Simulation summary

Formula; Symmetry; Case; Functional; Remark; Atomic volume [Å^3/atom]; experimental value
RaCd2Sb2 (radium cadmium antimonide); P-3m1; -; PET-MAD-S 1.6 (machine-learned potential); -; 34.2; -
Al5PAsSb3; Imm2; -; r²SCAN; -; 26.1; -
BaWF6 (barium tungsten fluoride); R-3m; -; TM; doubtful: a missing or small moment may come from starting with too little spin, or none; 14.6; -
Hf3ZrTi2Au3Cu3; Cmm2; [001] axis strained uniaxially by -1.2%; r²SCAN; -; 17.2; -
RbLiCd3O4 (rubidium lithium cadmium oxide); Cm; -; r²SCAN; -; 15.5; -
delafossite copper aluminum oxide; R-3m; (10-10) in-plane biaxial strain of +1%; PET-OMat-S+D3(BJ) (machine-learned potential); -; 10.1; unstrained CuAlO2 (R-3m): volume 10.04 Å³/atom (diffraction)
Ga2SSe2; I41md; -; r²SCAN+rVV10; -; 27.0; -
RuCuBi2O6 (ruthenium copper bismuth oxide); R3; pressure: 2 GPa; HSE; not the ground state; 13.1; -
HfMoSn2S8 (hafnium molybdenum tin sulfide); C2/m; -; HSE; -; 23.1; -
Zn4SSeTe2; Cm; [010] axis strained uniaxially by -3%; r²SCAN; -; 24.4; -
NiB2 (nickel boride); P63/mmc; -; OFR2; -; 8.0; -
CdHgS2 (cadmium mercury sulfide); R3m; pressure: 1.5 GPa; HISS; -; 24.7; -
CuHg2AlTe4 (copper mercury aluminum telluride); I-4; -; r²SCAN; -; 31.1; -
PdSnF6 (palladium tin fluoride); R-3; (0001) in-plane biaxial strain of -0.75%; r²SCAN; doubtful: two programs disagree under PBEsol; 14.5; -
CV2; P-3m1; -; PET-OMat-S (machine-learned potential); -; 10.9; CV2 (Pbcn): volume 10.99 Å³/atom (diffraction)
SrCu2O2 (strontium copper oxide); I41/amd; [001] axis strained uniaxially by -2%; TM; -; 14.3; -